Calculated properties

PbFe₂O₄ (#4) by HSE → volume per atom 16 Å³ per atom
MoFe2Ru3 (R-3m), (02-21) surface by r²SCAN → E_vac − EF 4.7 eV
AlWO₄ (#65), no spin by r²SCAN → ρ 7.68 g/cm^3, cohesive energy 6.48 eV atom⁻¹, total density of states (TDOS) at EF 0.138 per eV per atom; vs expt.: AlWO4 (C2/m): density 7.69 g/cm³ (single crystal)
BaCaSn2Sb4 (P21/m) by r²SCAN → ρ 5.48 g/cm^3, decomposition energy (negative if stable) 40 meV per atom, cohesive energy 3.19 eV atom⁻¹, total density of states (TDOS) at EF 0.13 per eV per atom
Li₃PO₄ (lithium orthophosphate) (#121) by HSE → calculated energy gap 8.0 eV; vs expt.: Li3PO4 (Pnma): optical gap 8.37 eV (single crystal, 78 K, optical absorption edge at K = 100 cm-1)
BaSr₃Bi₂Fe₂O₁₂ (#1) by r2SCAN+U → modulus of elasticity in shear 67 GPa, Young's modulus E 175 GPa
HfMo2Mn (P4mm) by r²SCAN → volume per atom 17 Å³ per atom
La₂MgNiO₅ (#187) by r2SCAN+U → net magnetization 0.0 Bohr magnetons per atom
Na₂Mn₂GeO₅ (#62) by r²SCAN → volume per atom 13 Å³ per atom
TaO₂ (tantalum(IV) oxide) (#165), no spin by r²SCAN → volume per atom 12 Å³ per atom; vs expt.: TaO2 (I41/a): volume 11.31 Å³/atom (diffraction)
MgGa₂GeO₆ (#15) by r²SCAN → E_form -2.2 eV atom⁻¹
Y2Re3Mn3Al2B2 (Cm) by r²SCAN → volume per atom 15 Å³ per atom
Hf₂VRu₃ (#164), (101̄2) facet by r²SCAN → surface energy σ 2.4 J m⁻²
AgTiF₆ (#83) by r2SCAN+rVV10 → largest atomic magnetic moment 0.38 μB, Js 0.00 T, lowest energy among non-FM spin configurations, referenced to FM -35 meV per magnetic atom
Cr₂FeP₃ (#14) by r²SCAN → net magnetization 0.9 Bohr magnetons per atom
Mg₃SbN (#221), (2 1 0) facet by r²SCAN → surface energy σ 1.1 J m⁻²
Ni₂Be₁₇ (#166) by r²SCAN → ρ 2.87 g/cm^3, decomposition energy (negative if stable) 111 meV per atom, cohesive energy 3.93 eV atom⁻¹, total density of states (TDOS) at EF 0.11 per eV per atom
BiGa₂OF₇ (#44) by r²SCAN → bulk modulus K 68 GPa
Be₃(BO₃)(CO₃)(OH) (#1) by HSE → E_form -2.3 eV atom⁻¹
Al₄As₂Se₃ (#5) by r2SCAN+rVV10 → E_form -0.8 eV atom⁻¹
hexagonal antiperovskite Ba₃SbN by r²SCAN → net magnetization 0.0 Bohr magnetons per atom
Cu₂CSe₃ (#36) by r2SCAN+rVV10 → volume per atom 18 Å³ per atom
Li₇Mn₄Te₈ (#156) by r²SCAN → modulus of elasticity in shear 13 GPa, Young's modulus E 36 GPa
Zn₃InGaN₄ (#1) by r²SCAN → E_form -0.2 eV atom⁻¹